DFT results

We ran DFT-r2SCAN on the (11-22) surface of ZrTi2 in P6/mmm and found that its work function is 3.73 eV.
When a neutral Pt vacancy in Li4Pt3Si in R32 (Pt-rich) is calculated with DFT-r2SCAN, the formation energy is 2.17 eV.
We ran DFT-r2SCAN on ZnSO4 in Pnma and found that its volume is 11.4 Å³/atom. In experiments on it, the volume is 11.48 Å³/atom (diffraction).
We ran derived from HSE06, and from the study of doping limits (r²SCAN, against HSE06's band edges) on ZrLaSbO6 in P312, No. 149 and found that its span between the two doping limits is 0.58 eV.
We ran DFT-r2SCAN on Bi8In4CrNb3O28 in P1 and found that its bulk modulus is 84 GPa.
When the (001) surface of MgHgSe2 in P-4m2 is calculated with r²SCAN+rVV10, the surface energy is 0.29 J/m2.
We ran DFT-r2SCAN on CaMg3 in Fm-3m and found that its mean energy of a set of vacancies is 0.40 eV.
We ran r²SCAN+rVV10 on a (100)-oriented NbCsN2 surface in Fd-3m, No. 227 and found that its surface energy is 1.52 J/m2.
We ran DFT-HSE06 on MgKAs in P4/nmm, No. 129 and found that its calculated least direct gap is 2.07 eV and its calculated band gap with spin-orbit coupling is 1.94 eV.
When Ca4Te3S in P4/mmm, No. 123 is calculated with r²SCAN+rVV10, the net magnetic moment is 0.00 μB/atom.
We ran vdW-DF-cx on Ta2HfTe6 in P-31m, No. 162 and found that its formation energy is -0.46 eV/atom.
We ran DFT-r2SCAN on Cu3GeO4 in Pmn21 (remark: the magnetic order is undecided) and found that its largest atomic moment is 0.34 μB, its magnetisation is 0.13 T, its size of the spin polarisation at Fermi level is 100 % and its lead of parallel spins over the best other order is 0.0 meV per magnetic atom.
We ran DFT-r2SCAN on Al4GeC4 in P6_3mc, No. 186 and found that its net magnetic moment is 0.00 μB/atom.
When the (110) surface of Zr4NbGa3 in I4/mcm is calculated with DFT-r2SCAN, the surface energy is 1.89 J/m2.
When the (10-10) surface of Zr3TiAs4 in P3m1 is calculated with DFT-r2SCAN, the adsorption energy of F by r2SCAN is -2.51 eV.
We ran DFT-HSE06 on TaSr2O3N in Immm, No. 71 and found that its calculated least direct gap is 1.82 eV and its calculated band gap with spin-orbit coupling is 1.80 eV.